DFT results

PBEsol gives orthorhombic HfVNi2Ge2 (space group Pmm2) (2 + 2 superlattice) a net magnetic moment of 0.04 μB per atom.

r²SCAN gives tetragonal Fe3Pt4Ni (space group I4/mmm) a net magnetic moment of 1.53 μB per atom.

TASK gives tetragonal ErPS4 (space group I41/amd) a net magnetic moment of 0.50 μB per atom.

r²SCAN gives tetragonal Mn2CoRhZn4 (space group P4/mmm) (2 + 2 superlattice) a net magnetic moment of 1.19 μB per atom.

AM05 gives MnCoZn2 (space group P4/mmm) a net magnetic moment of 1.06 μB per atom.

LDA gives Sc2Ti2GaGe (space group P4mm) (1 + 1 superlattice) a net magnetic moment of 0.00 μB per atom.

PBEsol predicts that D022 VPd3 (space group I4/mmm) has a net magnetic moment of 0.09 μB per atom.

HISS predicts that tetragonal Co4Fe2AlGa (space group P4/mmm) (1 + 1 superlattice) has a net magnetic moment of 1.39 μB per atom.

r²SCAN gives Mg2RuIrZn2 (space group Cm) (2 + 2 superlattice) a net magnetic moment of 0.12 μB per atom.

r²SCAN predicts that hexagonal MnSe (space group P63/mmc) (remark: not the ground state; doubtful: it relaxed to a cell whose proportions differ from the given one's by over 8%) has a net magnetic moment of 2.50 μB per atom.

PBEsol predicts that tetragonal Pd2Pt2NiCu3 (space group P4/mmm) (2 + 2 superlattice) has a net magnetic moment of 0.19 μB per atom.

WC gives tetragonal Fe2PtPdGe2 (space group P4mm) a net magnetic moment of 0.63 μB per atom.

HSE06 predicts that monoclinic Na2ZnFeF6 (space group C2/m) (1 + 1 superlattice) has a net magnetic moment of 0.40 μB per atom.

PBEsol predicts that CaCe3Se2S2 (space group Cmmm) (1 + 1 superlattice) has a net magnetic moment of 0.33 μB per atom.

r²SCAN gives tetragonal MgCdCo2Ni2In2 (space group P-4m2) (1 + 1 superlattice) a net magnetic moment of 0.36 μB per atom.

r2SCAN+rVV10 predicts that cubic MoCo4Pt (space group F-43m) (remark: doubtful) has a net magnetic moment of 1.06 μB per atom.

PBEsol predicts that monoclinic CsGdSeS (space group P2/c) (2 + 2 superlattice) has a net magnetic moment of 1.75 μB per atom.

PBEsol+SOC gives Ti4Fe3Ir (space group P4/mmm) a net magnetic moment of 0.08 μB per atom.

rVV10 predicts that a sheet of ErHCl (two layers, parallel, Cl over Cl) has a net magnetic moment of 0.88 μB per atom.

PBEsol predicts that tetragonal CoIrAl2 (space group P4/mmm) (1 + 1 superlattice) has a net magnetic moment of 0.05 μB per atom.

In the lab, FeCoRuGe (F-43m) shows a saturation moment per atom of 1.25 μB (5 K, isothermal magnetisation). BLYP gives rhombohedral FeCoRuGe (space group R-3m) (2 + 2 superlattice) a net magnetic moment of 1.16 μB per atom.

Measurements on Ni (Fm-3m) find a saturation moment per atom of 0.616 μB (extrapolated to 0 K). SOGGA predicts that hcp Ni has a net magnetic moment of 0.64 μB per atom.

LDA gives trigonal Fe2Ga (space group P-3m1) a net magnetic moment of 1.37 μB per atom.

optPBE-vdW predicts that cubic Co2GaGe (space group Fm-3m) has a net magnetic moment of 0.30 μB per atom.

r2SCAN-L gives AuNiO2 (space group R-3m) a net magnetic moment of 0.25 μB per atom.

TM predicts that orthorhombic Cr4CoRh (space group Pmma) (2 + 2 superlattice) (remark: doubtful: the cells may be in different spin or electronic states, so their differences needn't come from the stated change) has a net magnetic moment of 0.17 μB per atom.

LDA predicts that orthorhombic CoSi (space group Pmmn) has a net magnetic moment of 0.12 μB per atom.

PBEsol predicts that rhombohedral Mg4Co2Zn3Cd3 (space group R-3m) (2 + 2 superlattice) has a net magnetic moment of 0.11 μB per atom.

PBEsol predicts that monoclinic MnRuAs2P2 (space group P2) (2 + 2 superlattice) has a net magnetic moment of 0.17 μB per atom.

PBEsol predicts that Ba2Co3Rh3Pb4 (space group P6/mmm) (2 + 2 superlattice) has a net magnetic moment of 0.11 μB per atom.

SOGGA gives CuNi (space group P-6m2) (3 + 3 superlattice) a net magnetic moment of 0.27 μB per atom.

When Fe0.5Ni0.5 (alloy, Fm-3m) is measured, the saturation moment per atom is 1.56 μB (single crystal, 300 K, disordered, volume magnetization). r²SCAN predicts that L10 NiFe (space group P4/mmm) has a net magnetic moment of 1.76 μB per atom.